According to DFT (PBE), Li3YSc2Si3 [Amm2] has an E$_f$ of -0.59 eV atom⁻¹.

According to r2SCAN+U, orthorhombic KFeO$_2$ [P2$_1$2$_1$2$_1$, #19] has a density of 3.38 g/cm3.

At the RPBE against the same structure level, cubic Na$_2$CrO$_4$ [Fd-3m, #227] (compare: structure) shows a RPBE energy relative to the lower-energy structure reported for its trial of 65 meV per atom.

According to DFT (r2SCAN), tetragonal NiTi$_5$N$_3$ [P4/mmm, #123] has a modulus of rigidity (G) of 102 GPa and a Young's modulus E of 263 GPa.

Experiment gives NaSbO3 (R-3) a band gap of 3.6 eV (ilmenite). According to hybrid DFT (HSE06), ilmenite NaSbO$_3$ [R-3, #148] has a calculated minimum direct band gap of 4.58 eV.

At the r2SCAN+rVV10 level, K3AsTe4 [Pnma] (remark: the crystal is unstable) shows a negative of the reaction energy for O$_2$ uptake of 6.23 eV per molecule.

At the DFT (r2SCAN) level, hexagonal Fe$_3$GaTe$_2$ [P6$_3$/mmc, #194] shows a cell volume per atom of 20.6 Å³ per atom.

According to DFT (r2SCAN), monoclinic Ba$_3$GeSi$_2$O$_9$ [Cm, #8] has a B$_0$ of 64 GPa.

According to G0W0 with spin-orbit coupling, trigonal RbLu$_2$ScO$_5$ [P3m1, #156] has a calculated band gap of 5.32 eV.

At the DFT (r2SCAN) level, orthorhombic MgAgGa [Pnma, #62] shows a net magnetic moment μ of 0.00 Bohr magnetons per atom.

Experimentally, BaWO4 (I41/a) has a formation enthalpy of -402 kcal/mol, or -2.91 eV/atom (298 K). According to DFT (PBE), tetragonal BaWO$_4$ [I4$_1$/amd, #141] has an E$_f$ of -2.67 eV atom⁻¹.

According to DFT (r2SCAN), monoclinic Li$_4$Ca$_3$V$_2$N$_6$ [C2/m, #12] has a density of 3.14 g/cm3, a formation energy with respect to competing phases of 10 meV per atom and a cohesive energy of 4.50 eV atom⁻¹.

When AgI (phase not stated) is measured, the band gap is 2.8 eV (direct). According to hybrid DFT (HSE06), AgI [P3m1] has a calculated band gap of 1.85 eV.

According to DFT (r2SCAN), tetragonal Na$_2$PbI$_4$ [I4/mmm, #139] has a high-frequency dielectric constant ε$_∞$ (r2SCAN) of 4.91.

According to hybrid DFT (HSE06), monoclinic La$_4$N$_2$Se$_3$ [C2/c, #15] has a calculated band gap of 2.40 eV.

At the hybrid DFT (HSE06) level, monoclinic Tl$_2$Au$_2$P$_2$Se$_6$ [C2/m, #12] shows a calculated minimum direct band gap of 1.69 eV.

At the DFT (PBE) level, hexagonal Tm$_3$Pd$_3$AlGe$_2$ [P-62m, #189] shows an E$_f$ of -0.96 eV atom⁻¹.

According to DFT (r2SCAN), hexagonal MgNi$_2$RuB$_2$ [P6$_2$22, #180] (spin-unpolarized) has a density of 6.91 g/cm3, a cohesive energy of 5.28 eV atom⁻¹ and a DOS at the Fermi level of 0.716 per eV per atom.

At the DFT (PBE) level, cubic UPt$_4$Hg [F-43m, #216] shows a calculated band gap of 0.00 eV.

According to r2SCAN+rVV10, RbCuMnTe2 [I-4m2] has a calculated band gap of 1.61 eV.

At the DFT (PBEsol) level, tetragonal YCrO$_4$ [I4$_1$/amd, #141] shows a net magnetic moment μ of 0.17 Bohr magnetons per atom.

According to DFT (r2SCAN), triclinic Na$_3$CoO$_3$ [P-1, #2] has a calculated band gap of 1.25 eV.

At the r2SCAN+rVV10 level, tetragonal K$_2$FeGaO$_4$ [I-4, #82] shows an E$_f$ of -1.92 eV atom⁻¹.

According to PBEsol+DMFT at 600 K with a fixed double counting, paramagnetic, CoSbTe [Pmn21] (double counting: fixed, kelvin: 600) has a DMFT bandgap E$_g$ in the PM phase of 0.0 eV, a DMFT quasiparticle mass enhancement m*/m$_b$ of 1.2, a γ per formula unit (DMFT) of 2.5 mJ/(mol K²), a largest dynamically screened local magnetic moment along a single axis in the paramagnetic phase (DMFT) of 0.1 μB and a largest equal-time local moment ⟨m_z²⟩^(1/2) from dynamical mean-field theory (DMFT) of 1.37 μB.

According to hybrid DFT (HSE06), hexagonal TlRa$_2$PaO$_6$ [P6$_3$mc, #186] has a calculated band gap of 3.85 eV.

Measurements on Rh2O3 (Pbcn) find a density of 8.36 g/cm³ (II, orthorhombic Pbna, 298 K, X-ray density). At the DFT (r2SCAN) level, Rh$_2$O$_3$(II) shows a density of 8.31 g/cm3, a formation energy with respect to competing phases of -33 meV per atom and a cohesive energy of 4.77 eV atom⁻¹.

According to DFT (r2SCAN), CsCl-type GdCu has a net magnetic moment μ of 0.00 Bohr magnetons per atom.

At the HSEsol level, rhombohedral Ba$_3$LaAs$_3$ [R3c, #161] shows a cell volume per atom of 32.5 Å³ per atom.

At the DFT (r2SCAN) level, Sc3Pd4Ge4 [Immm] shows a net magnetic moment μ of 0.00 Bohr magnetons per atom.

At the DFT (r2SCAN) level, tetragonal K$_2$Cu$_2$TiSe$_4$ [P4$_2$/mcm, #132] shows an E$_f$ of -1.12 eV atom⁻¹.

At the r2SCAN, harmonic level, β-Li3N [P63/mmc] shows a r2SCAN-calculated lowest optical vibrational frequency at Γ (minus sign for imaginary modes) of 237 1/cm, a highest Γ-point phonon frequency without LO-TO splitting (r2SCAN) of 628 1/cm, an ω$_{min}$ at cell-doubling q-points (r2SCAN, negative if imaginary) of 81 1/cm, a wavenumber of the largest imaginary mode at the r²SCAN level (written as negative, 0 if absent) of -68 1/cm and a maximum phonon frequency (r2SCAN) of 706 1/cm.

Experimentally, HgS (cinnabar, P3121) has a bulk modulus of 19.4 GPa (powder, compressibility data). According to r2SCAN+rVV10, β-HgS has a B$_0$ of 62 GPa.